With HSE06@PBE, we obtain for Ga2SeTe [P-6m2] (-2% uniaxial strain along [1-100]) a calculated smallest direct gap of 0.860 eV. Measurements on GaTe0.5Se0.5 (alloy, monoclinic, C2/m) find a band gap of 1.8 eV (nanostructure, photoluminescence).
Calculations on GePt8Si7 [Cm] (+1% biaxial strain in the (010) plane, other dimensions held) with LAK yield a calculated band gap of 0.0 eV.
With CHGNet 0.3.0 (machine-learned potential), we obtain for copper (Cu) a volume of 12 Å³ per atom. Measurements on Cu (Fm-3m) find a volume of 11.58 Å³/atom (diffraction).
With Stillinger-Weber (force field), we obtain for HgZn7Te8 [Pm] (+1.5% biaxial strain in the (010) plane) an energy relative to the unstrained cell of 3.279 meV/atom and a mean in-plane stress, positive in tension of 1.201 GPa.
With rev-vdW-DF2, we obtain for AsPSnZn [Pmm2] (-0.5% uniaxial strain along [010]) an energy relative to the unstrained cell of 0.736 meV/atom and a uniaxial stress, positive in tension of -0.505 GPa.
Calculations on HfN8Si5 [R-3m] with DFT (PBEsol) yield a mean electron effective mass of 0.45 electron masses.
Calculations on ScSbS3 [Immm] (at 4 GPa) with PET-OMAD-S (machine-learned potential) yield a volume of 19 Å³ per atom.
With r2SCAN meta-GGA, we obtain for niobium monophosphide (NbP) [I4_1md] a lowest optical phonon at the zone centre (negative if imaginary) of 184.5 cm⁻¹.
Calculations on MgNiO2 [C2/m] with WC+U yield a largest spin moment on one atom of 1.798 μB.
Calculations on MgCd2S2Se [P3m1] (-1.6% biaxial strain in the (11-20) plane) with HSE06@PBE yield a calculated band gap of 2.0 eV.
With DFT (PBEsol), we obtain for Li2O6WZr [R3] (-1% biaxial strain in the (0001) plane) a strain normal to the (0001) plane of 0.658 %.
Calculations on CsCl-type CsBr [Pm-3m] with r2SCAN meta-GGA yield a lattice constant a of 4.325 Å, a density of 4.367 g/cm³, a mean distance to the nearest neighbour of 3.746 Å, a shortest distance from Cs to its first shell of neighbours of 3.746 Å and a longest distance from Cs to its first shell of neighbours of 3.746 Å. In the lab, it shows a = 4.29 Å (CsCl type (B2), 298 K) and a density of 4.44 g/cm³ (Tl-activated scintillator).